First-principles data

At the HSE06+D3 level, C2H3AgClN (P2_1/m) (1.5 GPa) shows a volume of 12.9 Å³/atom.
At the MACE-MPA-0+D3(BJ) (machine-learned potential) level, ordered As2Te1.5S1.5 (Cm) shows a volume of 25.4 Å³/atom.
According to GGA-PBEsol, Cu2CdGeS2Te2 (Fmm2) has a volume of 23.4 Å³/atom.
At the HISS level, TaW3Cu2 (Cmmm) shows a volume of 15.0 Å³/atom.
According to r²SCAN, NbNi4 (R-3m) has a volume of 12.2 Å³/atom.
According to GGA-PBEsol, cubic scandium fluoride (-2% strain applied along the [110] axis) has a volume of 16.2 Å³/atom. Experimentally, unstrained ScF3 (Pm-3m) has a volume of 16.15 Å³/atom (300 K, diffraction).
According to rVV10, C4H12P10S8 (P-1) (2 GPa) has a volume of 14.8 Å³/atom.
According to PET-OMAD-S+D3(BJ) (machine-learned potential), Bi4Se7S (Cm) (-1.6% uniaxial strain along [010]) has a volume of 24.4 Å³/atom.